Calculated properties

BiRaO2I [Cmcm] / r2SCAN+rVV10 / calculated band gap Eg 3.3 eV
Y3GaO6 [Cmc21] / GW (G0W0@HSE06) / calculated band gap Eg 6.5 eV [measured: band gap = 5.49 eV (powder, UV-visible absorption)]
Ca4Se3Cl2 [C2/m] / DFT-HSE06 / calculated band gap Eg 3.7 eV
Sr2LuNbO6 [P21/c] / DD-r2SCANH with spin-orbit coupling / calculated band gap Eg 5.8 eV